Computed values

When AlHf2N MAX phase in P6_3/mmc is calculated with GGA-PBEsol, the bulk modulus is 164 GPa.

We ran HSEsol on CuAu2Pt3 in P-3m1 and found that its lowest optical phonon at the zone centre (negative if imaginary) is 32.25 cm⁻¹.

When Li2TeI6 in P-31m is calculated with MACE-MPA-0+D3(BJ) (machine-learned potential), the elastic constant C44 is 4.10 GPa and the Poisson's ratio (Hill average) is 0.275.

When CdSiP2 in Pna2_1 is calculated with HSE (remark: without LO-TO splitting), the highest zone-center phonon is 502 cm-1.

We ran DFT-LDA on Rb2TeO2F4 in I4/m (-0.8% uniaxial strain along [001]) and found that its energy relative to the unstrained cell is 0.906 meV/atom and its uniaxial stress, positive in tension is -0.126 GPa.

When Au4Rb3Cs3I2 in C2/m is calculated with r²SCAN, the highest zone-centre vibration of the computed cell is 96.83 cm⁻¹ and the energy of mixing from Cs3Au2I and Rb3Au2I in the Immm structure is 3.126 meV/atom.

When ThOsH6 in R-3m (+3% biaxial strain in the (10-10) plane, other dimensions held) is calculated with r²SCAN, the lowest optical phonon at the zone centre (negative if imaginary) is 39.93 cm⁻¹, the mean electronic relative permittivity is 8.030 and the long-wavelength refractive index (mean over directions) is 2.834.

When PbSrBa in F-43m is calculated with DFT-LDA, the lowest optical phonon at the zone centre (negative if imaginary) is 81.76 cm⁻¹.

When Zn6CuHf in P4/mmm is calculated with HISS, the calculated band gap is 0.00 eV.

We ran r²SCAN on K2O in P4_2/mnm and found that its volume is 25.7 Å³/atom. When K2O (Fm-3m) is measured, the volume is 22.22 Å³/atom (diffraction).

When ordered ZnS0.25Te0.75 in Cm is calculated with optB88-vdW, the volume is 26.6 Å³/atom.

We ran MS-B86bl on InAl4Sb2P3 in Cm and found that its electron effective mass is 0.36 m_e.

When Fr2PbCl4 in I4/mmm is calculated with GGA-PBEsol, the elastic constant C13 is 9.13 GPa, the elastic constant C33 is 35.20 GPa, the elastic constant C44 is 3.89 GPa, the Poisson's ratio (Hill average) is 0.335, the longitudinal speed of sound in a polycrystal is 2.396 km/s and the transverse speed of sound in a polycrystal is 1.192 km/s.

When Al8Ag2RhTi in P422 is calculated with GGA-PBEsol, the formation energy is -0.17 eV/atom.

We ran GGA-PBEsol on Sc4GeO8 in C2/m and found that its static dielectric constant is 15.6.

When Pt3Nb2 in Immm is calculated with MACE-MPA-0 (machine-learned potential) (remark: without LO-TO splitting), the highest zone-center phonon is 187 cm-1.